{"formula": "Ag3Sb", "sg": "Pmm2", "case": "+1.6% uniaxial strain along [100], other dimensions held", "xc": "SevenNet-l3i5 (machine-learned potential)", "remark": "doubtful: it relaxed to a cell whose proportions differ from the given one's by over 8%", "strain-induced change in total energy [meV atom⁻¹]": 1.122, "axial stress under uniaxial loading (tensile positive) [GPa]": 1.090}
{"formula": "BiSbS3", "case": "free-standing 2D crystal, biaxial strain ε_∥ = +2.4%", "xc": "DFT (LDA)", "strain-induced change in total energy [meV atom⁻¹]": 9.593, "average in-plane stress (tensile positive) [N/m]": 2.315}
{"formula": "Sc2Ge2Te5", "sg": "P-3m1, trigonal", "xc": "r2SCAN+rVV10", "remark": "without LO-TO splitting", "top zone-centre optical mode [cm⁻¹]": 246}
{"formula": "Bi3Sb2Te5", "sg": "R-3m, rhombohedral", "xc": "PET-OMAD-S (machine-learned potential)", "bulk modulus B_0 [GPa]": 47}
{"formula": "Sc7InN8", "sg": "C2/m", "case": "+1.5% uniaxial strain along [010]", "xc": "PET-OMAD-S (machine-learned potential)", "volume [Å³/atom]": 11}
{"formula": "β-Li3N", "sg": "P63/mmc, hexagonal", "measured": "Li3N (P6/mmm): volume = 11.36 Å³/atom (diffraction)", "xc": "MS2", "volume [Å³/atom]": 8}
{"formula": "V3S4", "sg": "C2/m, monoclinic", "case": "spin-polarized, FM", "xc": "r2SCAN+rVV10", "N(E) within ~0.4 eV of E_F [states/eV per atom]": 0.399, "degree of spin polarisation around E_F [%]": 30.26, "largest single-site spin moment (m_max) [μ_B]": 1.915}
{"formula": "Co4OsN4", "sg": "P-43m, cubic", "xc": "DFT (PBEsol)", "density ρ [g/cm^3]": 9.021, "average distance from each atom to its closest neighbor [Å]": 1.916, "unit-cell edge length a [Å]": 4.460, "average Co-site bond length (first coordination sphere) [Å]": 2.003}
{"formula": "6H-SiC", "sg": "P63mc", "case": "started as P63mc (form 2)", "measured": "density = 3210 kg/m³ (6H, 300 K), a = 3.082, c = 15.112 Å (6H)", "xc": "DFT (PBE)", "density ρ [g/cm^3]": 3.172, "average distance from each atom to its closest neighbor [Å]": 1.895, "unit-cell edge length a [Å]": 3.095, "unit-cell parameter c [Å]": 15.19, "minimum Si–neighbor distance d_min [Å]": 1.894}
{"formula": "Pb2ZrHfO6", "sg": "P4mm", "xc": "vdW-DF-C09", "ΔE_f [eV per atom]": -2.8}
{"formula": "AuScAg2", "sg": "Fm-3m, cubic", "case": "same cell size and shape as AuScZn2", "xc": "DFT (PBEsol)", "remark": "without LO-TO splitting", "top zone-centre optical mode [cm⁻¹]": 267}
{"formula": "diamond cubic Si", "sg": "Fd-3m, cubic", "measured": "smallest direct gap = 3.4 eV (298 K, at Γ)", "xc": "GW (G₀W₀@PBE)", "calculated smallest direct gap [eV]": 3.220}